Simulation summary

1. Ba2ZrNbO6 (Fm-3m): DFT-PBE density of states within about 0.4 eV of the Fermi energy 0.227 states/eV per atom
2. tetragonal yttrium oxyfluoride, (100) face, film thickness 9.5 Å: DFT-PBEsol valence band maximum below the vacuum level 5.0 eV
3. TlSbPBr (R3m), neutral thallium-on-antimony antisite defect, 28-atom host supercell: DFT-PBEsol density of states within about 0.4 eV of the Fermi energy 0.177 states/eV per atom
4. TiNbCo₆ (P4/mmm), tantalum-for-niobium substitution, 1/4 substitution: DFT-r2SCAN substitution energy E_sub -0.2 eV
5. 3C-silicon carbide: PET-OMat-S (machine-learned potential) volume 10 Å³/atom; vs expt.: volume = 10.35 Å³/atom (diffraction)
6. hexagonal NiSe (P63/mmc), (10-10) surface, 9.5 Å film: DFT-PBEsol E_vac − EF 5.1 eV
7. Sb4SeTe5 (C2/m): PET-MAD-S 1.6 (machine-learned potential) lowest optical phonon frequency at Γ (imaginary shown as negative) 34.44 cm⁻¹
8. SbBN₂ (P3m1), selenium-for-nitrogen substitution (site 2 of 4), 6.25% Se doping: DFT (LDA) density of states within about 0.4 eV of the Fermi energy 0.196 states/eV per atom
9. Mg₂ZnO₃ (P-3m1), indium-for-zinc substitution, 1/9 substitution: DFT-r2SCAN calculated widest DOS gap near the Fermi level EF 3.558 eV, calculated highest occupied to lowest unoccupied eigenvalue gap 0.000 eV
10. Al2AsSb (R3m): PET-OMAD-S (machine-learned potential) lowest optical phonon frequency at Γ (imaginary shown as negative) 58.94 cm⁻¹
11. GaAlO₃ (P1), neutral oxygen vacancy (site 3 of 6), 30 atoms per supercell, pure elements as reference: SevenNet-l3i5 (machine-learned potential) formation enthalpy 3.9 eV
12. CuGa₂SiN₄ (P-6m2), (11-20) face, film thickness 4.8 Å: DFT-PBEsol surface formation energy 1.9 J/m^2